Simulation summary

1. hexagonal RbCdP (rubidium cadmium phosphide) (P-6m2), at the lattice parameters of CsCdP: HSE03 computed minimum vertical band gap 0.509 eV
2. trigonal Ge2Si (P3m1), -1.5% biaxial strain parallel to (0001): QSGW computed minimum vertical band gap 1.881 eV
3. delafossite silver indium oxide (R-3m), under uniaxial strain of -3% in the [11-20] direction, other dimensions fixed: DSH computed minimum vertical band gap 3.342 eV; vs experimental value: unstrained AgInO2 (3-layer polytype, R-3m): smallest direct gap 3.0 eV (powder, diffuse reflectance)
4. SnHf2SiO8 (C2/m): M05-2X computed minimum vertical band gap 7.319 eV
5. CdZn3S2Se2 (Amm2), on the lattice of MgZn3S2Se2: HSE computed minimum vertical band gap 2.336 eV
6. monoclinic MgAuGaSe3 (magnesium gold gallium selenide) (Cm): r²SCAN computed minimum vertical band gap 0.267 eV
7. rock salt strontium monosulfide (Fm-3m), ε_[111] = -0.8%, uniaxial: DD-r2SCANH computed minimum vertical band gap 4.659 eV; vs experimental value: unstrained SrS (NaCl type, Fm-3m): smallest direct gap 4.83 eV (single crystal, 2 K, direct gap at X point)
8. rhombohedral Ca4N2HBr (R-3m): HSE computed minimum vertical band gap 3.251 eV
9. hexagonal KCuS (potassium copper sulfide) (P-6m2): SG4 computed minimum vertical band gap 0.511 eV
10. rhombohedral YInS2 (yttrium indium sulfide) (R-3m): HSE computed minimum vertical band gap 2.764 eV
11. monoclinic Rb2ZrCl2Br4 (C2/m), under uniaxial strain of +2% in the [010] direction, other dimensions fixed: DD-RSH-CAM computed minimum vertical band gap 5.777 eV
12. CuAu-ordered CuAlSe2 (P-4m2), +1.6% uniaxial strain along [110], other dimensions held: GW (G0W0@HSE06) computed minimum vertical band gap 2.280 eV; vs experimental value: unstrained CuAlSe2 (I-42d): band gap 2.61 eV (diffuse reflectance)
13. rhombohedral indium gallium zinc oxide (R3m), ε_[0001] = +1%, uniaxial: GGA-PBEsol computed minimum vertical band gap 1.135 eV; vs experimental value: unstrained InGaZnO4 (R-3m): band gap 3.5 eV (single crystal)
14. BaSr3Mg2Sb4 (Cm): HSE computed minimum vertical band gap 1.712 eV
15. Mg2Cd4S3Se3 (P3m1), at 1.5 GPa: HSE computed minimum vertical band gap 2.132 eV
16. tetragonal MgCu2GeTe4 (I-42m), at 2 gigapascals: HSE computed minimum vertical band gap 1.095 eV